First-principles data

rhombohedral Ti₂Zn₃Rh₃ in R-3m by r2SCAN meta-GGA => cell parameter a 5.529 Å, lattice parameter c 12.83 Å, ρ 8.808 g/cm^3, mean nearest-neighbor separation 2.668 Å
CO2 in Pnma, at 1 GPa by HSE06+D3 => cell parameter a 8.862 Å, b-axis lattice constant 5.106 Å, lattice parameter c 3.664 Å, ρ 1.763 g/cm^3, mean nearest-neighbor separation 1.162 Å, shortest bond length from C to its first coordination sphere 1.162 Å [measured: CO2 (solid, Pa-3) at ambient pressure: density 1.56 g/cm³ (solid)]
trigonal LaLuAl₂O₆ in P-3m1, under 5 GPa by HSE06 hybrid DFT => cell parameter a 3.510 Å, lattice parameter c 11.30 Å, ρ 6.388 g/cm^3, mean nearest-neighbor separation 1.923 Å, shortest bond length from La to its first coordination sphere 2.335 Å, maximum first-shell bond length around lanthanum 2.335 Å
tetragonal CaNiSn in P4/nmm, ε_[001] = -2%, uniaxial by r2SCAN meta-GGA => cell parameter a 4.471 Å, lattice parameter c 6.668 Å, ρ 5.419 g/cm^3, mean nearest-neighbor separation 2.736 Å, shortest bond length from Ca to its first coordination sphere 3.051 Å, maximum first-shell bond length around calcium 3.362 Å
tetragonal HfRh₄In₂Si in P4/mmm by r2SCAN meta-GGA => cell parameter a 4.277 Å, lattice parameter c 6.838 Å, ρ 11.25 g/cm^3, mean nearest-neighbor separation 2.697 Å, shortest bond length from Hf to its first coordination sphere 2.825 Å, maximum first-shell bond length around hafnium 3.025 Å
C22H12N2O2S in P-1, at 0.5 GPa by rVV10 => cell parameter a 6.998 Å, b-axis lattice constant 10.41 Å, lattice parameter c 10.53 Å, ρ 1.635 g/cm^3, mean nearest-neighbor separation 1.206 Å, shortest bond length from H to its first coordination sphere 1.082 Å [measured: C22H12N2O2S (P-1): a = 7.175, b = 10.612, c = 10.682 Å (173.1 K, X-ray diffraction, on the paper's own axes)]
orthorhombic AgCNS in Pnnm, +1% biaxial strain in the (001) plane by r2SCAN meta-GGA => cell parameter a 7.009 Å, b-axis lattice constant 11.36 Å, lattice parameter c 4.047 Å, ρ 3.420 g/cm^3, mean nearest-neighbor separation 1.541 Å, shortest bond length from S to its first coordination sphere 1.645 Å [measured: AgCNS (Pnnm): a = 7.043, b = 11.219, c = 4.083 Å (diffraction, on the paper's own axes); unstrained AgCNS (C2/c): density 4 g/cm³]
Cu2SnP2 in P-3m1 by r2SCAN meta-GGA => cell parameter a 3.823 Å, lattice parameter c 6.623 Å, ρ 6.095 g/cm^3, mean nearest-neighbor separation 2.396 Å
triclinic C₇H₇Cl₂CuN₇ in P-1, under 1.5 GPa by r²SCAN+D3(BJ) => cell parameter a 6.812 Å, b-axis lattice constant 7.777 Å, lattice parameter c 10.30 Å, ρ 2.077 g/cm^3, mean nearest-neighbor separation 1.274 Å, shortest bond length from Cl to its first coordination sphere 2.209 Å
cubic BaNi₄InO₇ in F-43m, FM configuration by GGA-PBEsol => cell parameter a 8.673 Å, ρ 6.099 g/cm^3, mean nearest-neighbor separation 1.993 Å
Cd2AuZn3 in R-3m, +1% biaxial strain in the (0001) plane by r2SCAN meta-GGA => cell parameter a 5.368 Å, lattice parameter c 12.51 Å, ρ 9.863 g/cm^3, mean nearest-neighbor separation 2.744 Å, shortest bond length from Cd to its first coordination sphere 3.038 Å, maximum first-shell bond length around cadmium 3.275 Å
monoclinic Ir₂NiCu₂Al₅ in Cm, (010) biaxial strain, ε = +3% by r2SCAN meta-GGA => cell parameter a 12.32 Å, b-axis lattice constant 4.086 Å, lattice parameter c 7.086 Å, ρ 7.855 g/cm^3, mean nearest-neighbor separation 2.488 Å, shortest bond length from Cu to its first coordination sphere 2.525 Å
alpha-alane (AlH₃) by GGA-PBEsol => cell parameter a 4.334 Å, lattice parameter c 11.77 Å, ρ 1.562 g/cm^3, mean nearest-neighbor separation 1.724 Å, shortest bond length from H to its first coordination sphere 1.724 Å, maximum first-shell bond length around hydrogen 1.724 Å [measured: a = 4.449, c = 11.804 Å (α), density 1.48 g/cm³]
D022 NbPd3 in I4/mmm by r2SCAN meta-GGA => cell parameter a 3.905 Å, lattice parameter c 8.028 Å, ρ 11.18 g/cm^3, mean nearest-neighbor separation 2.761 Å, shortest bond length from Nb to its first coordination sphere 2.761 Å, maximum first-shell bond length around niobium 2.800 Å [measured: a = 3.895, c = 7.913 Å (D022)]
CH8N4O4Te in P-1 by r²SCAN+D3(BJ) => cell parameter a 6.816 Å, b-axis lattice constant 7.034 Å, lattice parameter c 7.834 Å, ρ 2.675 g/cm^3, mean nearest-neighbor separation 1.239 Å, shortest bond length from N to its first coordination sphere 1.010 Å
trigonal HfNbS₃Te in P3m1, ε_[1-100] = +1.5%, uniaxial by r²SCAN+rVV10 => cell parameter a 3.608 Å, lattice parameter c 12.25 Å, ρ 6.007 g/cm^3, mean nearest-neighbor separation 2.566 Å, shortest bond length from Hf to its first coordination sphere 2.490 Å, maximum first-shell bond length around hafnium 2.493 Å
orthorhombic MnFe₃Pd₃Ni in Pmm2, (001) biaxial strain, ε = +2.4% by r2SCAN meta-GGA => cell parameter a 2.789 Å, b-axis lattice constant 3.726 Å, lattice parameter c 10.66 Å, ρ 9.003 g/cm^3, mean nearest-neighbor separation 2.607 Å, shortest bond length from Ni to its first coordination sphere 2.553 Å
monoclinic Lu₂Br₅ in P2₁/m, ε_[010] = +1.5%, uniaxial by r²SCAN+D3(BJ) => cell parameter a 7.905 Å, b-axis lattice constant 3.863 Å, lattice parameter c 12.96 Å, ρ 6.293 g/cm^3, mean nearest-neighbor separation 2.813 Å, shortest bond length from Lu to its first coordination sphere 2.763 Å
chalcopyrite CuGaSe₂ by HSE06 hybrid DFT => cell parameter a 5.649 Å, lattice parameter c 11.11 Å, ρ 5.457 g/cm^3, mean nearest-neighbor separation 2.430 Å, shortest bond length from Cu to its first coordination sphere 2.437 Å, maximum first-shell bond length around copper 2.437 Å [measured: a = 5.61 Å (298 K), density 5.56 g/cm³ (chalcopyrite)]
rhombohedral Pt₃Mn₄ in R3 by GGA-PBEsol (remark: not the ground state; doubtful: the cells may be in different spin or electronic states, so their differences needn't come from the stated change) => cell parameter a 7.178 Å, lattice parameter c 6.670 Å, ρ 13.48 g/cm^3, mean nearest-neighbor separation 2.663 Å, shortest bond length from Pt to its first coordination sphere 2.652 Å, maximum first-shell bond length around platinum 2.787 Å
monoclinic C₆N₄ in P2₁/c, (010) biaxial strain, ε = +0.8% by r²SCAN+D3(BJ) => cell parameter a 6.909 Å, b-axis lattice constant 5.933 Å, lattice parameter c 9.458 Å, ρ 1.422 g/cm^3, mean nearest-neighbor separation 1.201 Å, shortest bond length from C to its first coordination sphere 1.158 Å [measured: C6N4 (P21/c): b = 6.214 Å (295 K, diffraction, on the paper's own axes)]
B2 TiIr, under 8 GPa by r2SCAN meta-GGA => cell parameter a 3.074 Å, ρ 13.72 g/cm^3, mean nearest-neighbor separation 2.662 Å, shortest bond length from Ir to its first coordination sphere 2.662 Å, maximum first-shell bond length around iridium 2.662 Å, relative change in volume ΔV/V_0 -3.146 %
tetragonal BaVMnP₂ in I-4m2, (001) biaxial strain, ε = -2.25% by GGA-PBEsol => cell parameter a 3.691 Å, lattice parameter c 13.35 Å, ρ 5.573 g/cm^3, mean nearest-neighbor separation 2.510 Å, shortest bond length from Ba to its first coordination sphere 3.240 Å, maximum first-shell bond length around barium 3.240 Å
tetragonal Y₂FeAu in P4/mmm, (001) biaxial strain, ε = +1.5% by GGA-PBEsol => cell parameter a 3.457 Å, lattice parameter c 6.883 Å, ρ 8.692 g/cm^3, mean nearest-neighbor separation 2.958 Å, shortest bond length from Au to its first coordination sphere 3.057 Å, maximum first-shell bond length around gold 3.457 Å